crystal, symmetry, case, theory, result, experiment
forsterite (Mg2SiO4), Pnma, -, "r2SCAN, at 300 K with vibrations", equilibrium volume at 300 K (r2SCAN + phonons) 10.47 Å³/atom, volume = 10.34 Å³/atom (diffraction)
ZnInAsTe, Pmn21, temperature: 300, HSE06 hybrid DFT, "lattice thermal cond. κ_latt ∥ c (T = 300 K, HSE06, Boltzmann eq.) 10.88 W m⁻¹ K⁻¹", -
Mn3Ta, #156, -, r2SCAN meta-GGA, atomic volume 14.0 Å³/atom, -
NO2SbF6, #65, -, HSE06 hybrid DFT, calculated E_gap 5.76 eV, -
Ga2Si2O7, P-1, -, HSE06 hybrid DFT, calculated E_gap 5.78 eV, -
Ca3AsP2, #189, -, r2SCAN+rVV10, E_f -1.28 eV/atom, -
perovskite VYO3, #62, (001) surface, r2SCAN meta-GGA, specific surface energy 1.64 J/m², -
GaCo2Fe8, #12, -, "phonons alone in PBEsol, with the spins held in order, at 300 K", ρ_ph(300 K) 6.79 μΩ-cm; phonon-limited electron MFP at 300 K 24.6 nm, -
GaSm3O6, #36, -, HSE06 hybrid DFT, ε_s 14.0, -
CuIrHf, #63, -, r2SCAN meta-GGA, Drude plasma frequency calculated with r2SCAN 4.26 eV; electrical resistivity of a square nanowire 8 nm wide at 300 K (r2SCAN) 34.3 μΩ-cm; ρ_ph(77 K) from Ziman's formula with r2SCAN 4.39 μΩ-cm; Drude relaxation time at 300 K (r2SCAN) 11.6 fs; temperature coefficient of the phonon-limited resistivity at 300 K in r2SCAN 0.350 % per K; ratio of the resistivity along the least conductive direction to that along the most conductive 1.40, -
Zn3MnHf4, #123, -, r2SCAN meta-GGA, width of the hyperbolic energy window 0.00 eV; metric chroma (C*) 2; lightness index L* 78; CIE a* 2; yellowness (b*) 2; lowest plasma energy E_p over electric-field directions 1.33 eV, -
Hf3SiO8, I-42m, (110) surface, r2SCAN meta-GGA, specific surface energy 1.57 J/m², -
Sc5Sn4, Cmce, -, r2SCAN meta-GGA, incompressibility 72 GPa, -
Mg2GeO4, #74, -, Boltzmann equation in r2SCAN, off-diagonal share of κ_lat at 300 K with the r2SCAN meta-GGA 3.82 %; max/min LTC anisotropy at 300 K (DFT-r2SCAN + BTE) 1.21; minimum over directions of the lattice thermal conductivity κ_l at 300 K from r2SCAN Boltzmann transport 19.07 W m⁻¹ K⁻¹; mean fractional phonon linewidth ⟨Γ/ω⟩ at T = 300 K from r²SCAN 1.0 %; BTE-calculated mean phonon thermal conductivity κ_ph at 300 K using the r²SCAN functional 20.53 W m⁻¹ K⁻¹, -
Heusler Ni2MgSb, -, -, DFT (PBEsol), E_f -0.25 eV/atom, -
Pb3Gd, #221, -, r2SCAN+rVV10, modulus of rigidity (G) 13 GPa; modulus of elasticity in tension 38 GPa, -
MgZnS2, Pna21, temperature: 300, Boltzmann equation in r2SCAN+rVV10, "BTE-calculated mean phonon thermal conductivity κ_ph at 300 K using the r²SCAN functional 12.89 W m⁻¹ K⁻¹; vdW-corrected r2SCAN phonon thermal conductivity κ_ph in the direction of poorest heat conduction at 300 K 12.37 W m⁻¹ K⁻¹; max/min LTC anisotropy at 300 K (DFT-r2SCAN + BTE) 1.10; average relative linewidth ⟨Γ/ω⟩ at 300 K from the r2SCAN phonon Boltzmann equation 1.10 %; relative coherence contribution to the lattice thermal conductivity at 300 K (BTE, r2SCAN) 1.51 %", -
Sb2OSe2, #12, -, HSE06 with spin-orbit coupling where it matters, electron effective mass m* 0.33 mₑ, -
GeS2, #122, (112) surface, r2SCAN meta-GGA, specific surface energy 0.45 J/m², -
Ta3ScNa6Si6O24, #1, -, r2SCAN meta-GGA, electronic contribution to the dielectric constant from r2SCAN 3.03, -
In2TeO6, P321, -, HSE06 hybrid DFT, calculated E_gap 3.20 eV, -
MgIr2, P63/mmc, (11-23) surface, DFT (PBEsol), specific surface energy 2.20 J/m², -
CdGeN2, #33, -, r2SCAN meta-GGA, E_f -0.11 eV/atom, -
ZnCu2SiSe3S, #8, -, r2SCAN meta-GGA, "phonon thermal conductivity κ_ph in the direction where it is highest, from the Boltzmann equation with r2SCAN at 300 K 5.62 W m⁻¹ K⁻¹", -